Computed values

r2SCAN run on LaYRhZn [F-43m] finished: ħω_p = 4.74 eV, RMS Fermi velocity = 5.89 ×10⁵ m/s, ρλ = 12.9 ×10⁻¹⁶ Ω m²
HSE06 run on Rb3AcTa2O8 [P-3m1] finished: calculated electronic band gap = 5.5 eV
r2SCAN run on NiIr3B3 [R-3] finished: mean net atomic charge of Ni from Bader analysis = 0.28 e, mean net atomic charge of Ir from Bader analysis = -0.32 e, mean net atomic charge of B from Bader analysis = 0.23 e
r2SCAN run on GdPd2Si [Pnma] finished: average Bader volume per Gd atom = 16.8 Å3, average Bader volume per Pd atom = 19.8 Å3, average Bader volume per Si atom = 14.9 Å3
r2SCAN run on Ca5Ag2Au [I4/mcm] finished: mean net atomic charge of Ca from Bader analysis = 1.27 e, mean net atomic charge of Ag from Bader analysis = -1.74 e, mean net atomic charge of Au from Bader analysis = -2.72 e
r2SCAN run on ordered Rb0.5K0.5GaH4 [R-3] finished: volume = 17 Å^3/atom
r2SCAN run on Mg2PaN3 [Immm] finished: energy above the hull (EAH) = 0.0 meV per atom, E_coh = 5.45 eV/atom, crystal density = 7.13 g/cm3, E_form (SOC) = -1.442 eV/atom
r2SCAN run on ScOF [Pnma] finished: volume = 11 Å^3/atom [experimental value: ScOF (P21/c): volume 11.46 Å³/atom (diffraction)]
r2SCAN+rVV10 run on Sr2CaZnN [P4/mmm] finished: unsigned quadrupole coupling constant (QCC) of Ca = 11.2 MHz, highest pure quadrupole resonance frequency of calcium = 2.40 MHz, Vzz at the Zn nucleus = 0.43 ×10²¹ V/m², Zn quadrupolar asymmetry parameter ηQ = 0.00, unsigned quadrupole coupling constant (QCC) of Zn = 1.26 MHz, highest pure quadrupole resonance frequency of zinc = 0.377 MHz
r2SCAN+rVV10 run on KY3Ag2Se6 [C2/m] finished: VB1–VB2 splitting = 0.14 eV
r2SCAN+rVV10 shifted to the HSE06 gap run on Sb(CH3)(N3)2 [P-1] finished: zero-frequency electronic refractive index = 2.03, ion-clamped dielectric constant = 4.10, optical constant n at 589 nm = 2.11, double refraction at long wavelengths = 0.511, birefringence (λ = 589 nm) = 0.581, Abbe number (νd) = 16
r2SCAN run on V2Rh3Ir3 [Pmmm] finished: R(450 nm) = 76 %, R(550 nm) = 72 %, R(633 nm) = 70 %, R(650 nm) = 69 %
HSE06 run on Ca5Ge2Te2 [Cmce] finished: calculated lowest direct bandgap = 1.62 eV, calculated band gap including spin-orbit coupling = 1.51 eV, calculated smallest same-k valence-to-conduction gap with SOC = 1.60 eV
r2SCAN run on ZnGaAlSe4 [I-4] finished: bandgap pressure coefficient αP = 70.1 meV/GPa, calculated change in band gap per unit volumetric strain = -3.23 eV, calculated hydrostatic deformation potential of the lowest direct gap (dE/d ln V) = -3.23 eV, B = 46.0 GPa
r2SCAN run on Ni5ZnGa2 [Cmmm] finished: elastic constant C11 = 243 GPa, elastic constant C12 = 159 GPa, elastic constant C13 = 162 GPa, elastic constant C22 = 271 GPa, elastic constant C23 = 131 GPa, elastic constant C33 = 277 GPa
r2SCAN run on Ti4Rh3Zn [P4/mmm] finished: real dielectric function ε1(633 nm) = 2.3, ε2 at 633 nm = 19
r2SCAN run on Sr2Pt4ZnAs3 [P-4m2] finished: number of electrons in occupied 5d states per Pt atom = 9.0, occupied Pt 5d band centre relative to EF = -3.60 eV, number of electrons in occupied 3d states per Zn atom = 10, occupied Zn 3d band centre relative to EF = -7.68 eV, number of electrons in occupied 4s states per As atom = 1.7, occupied As 4s band centre relative to EF = -11.93 eV
r2SCAN run on Y3P2Se [P-3m1] finished: Vzz at the P nucleus = 0.51 ×10²¹ V/m², P quadrupolar asymmetry parameter ηQ = 0.00, Vzz at the Se nucleus = -0.06 ×10²¹ V/m², Se quadrupolar asymmetry parameter ηQ = 0.00
r2SCAN run on Na5CuO2(OH)2 [Pnma] finished: number of electrons in occupied 3d states per Cu atom = 9.5, mean energy of the filled copper 3d states measured from the valence band edge = -1.49 eV, number of electrons in occupied 2p states per O atom = 5.3, mean energy of the filled oxygen 2p states measured from the valence band edge = -2.93 eV, number of electrons in occupied 1s states per H atom = 0.3, mean energy of the filled hydrogen 1s states measured from the valence band edge = -6.40 eV
r2SCAN run on Hf4C2BiAs [P-6m2] finished: 5d-projected local density of states at the Fermi level per eV per hafnium atom = 0.51, 2p-projected local density of states at the Fermi level per eV per carbon atom = 0.084, 6s-projected local density of states at the Fermi level per eV per bismuth atom = 0.048, 6p-projected local density of states at the Fermi level per eV per bismuth atom = 0.49, 4s-projected local density of states at the Fermi level per eV per arsenic atom = 0.009, 4p-projected local density of states at the Fermi level per eV per arsenic atom = 0.26
r2SCAN+U+rVV10 run on KTlFeBr5 [C2/c] finished: mean net atomic charge of K from Bader analysis = 0.86 e, mean net atomic charge of Tl from Bader analysis = 0.72 e, mean net atomic charge of Fe from Bader analysis = 1.42 e, mean net atomic charge of Br from Bader analysis = -0.60 e
r2SCAN+rVV10 shifted to the HSE06 gap run on ordered Ba0.25Sr0.75Te [Pm-3m] finished: zero-frequency electronic refractive index = 2.33, ion-clamped dielectric constant = 5.44, optical constant n at 589 nm = 2.51, absorption threshold for vertical transitions at α = 1 μm⁻¹ = 2.89 eV, calculated absorption threshold measured from the band-gap energy = 0.50 eV, absorption threshold for vertical transitions at α = 10 μm⁻¹ = 3.20 eV
r2SCAN run on GdBiCu2O2S2 [P4mm] finished: number of electrons in occupied 5d states per Gd atom = 1.3, mean energy of the filled gadolinium 5d states measured from the valence band edge = -4.33 eV, number of electrons in occupied 4f states per Gd atom = 7.1, mean energy of the filled gadolinium 4f states measured from the valence band edge = -4.73 eV, number of electrons in occupied 6s states per Bi atom = 1.8, mean energy of the filled bismuth 6s states measured from the valence band edge = -9.78 eV
r2SCAN run on TiIrGe [P-6m2] (remark: metallic, and in good metals electrons carry most of the heat) finished: K/G = 2.51, longitudinal acoustic velocity = 5.24 km s⁻¹, vt = 2.67 km s⁻¹, average elastic wave velocity vm = 2.99 km s⁻¹, Debye temperature = 361 K, minimum lattice thermal conductivity κ_min = 0.97 W/(m·K) [experimental value: TiIrGe (Pnma): Debye temperature 399 K (polycrystal, calorimetric, T^3 term of low-temperature specific heat)]